At the r²SCAN+rVV10 level, sulvanite Cu3NbS4 (P-43m) shows an average volume per atom of 20.1 A^3/atom. When Cu3NbS4 (P-43m) is measured, the volume is 20.80 Å³/atom (294 K, diffraction).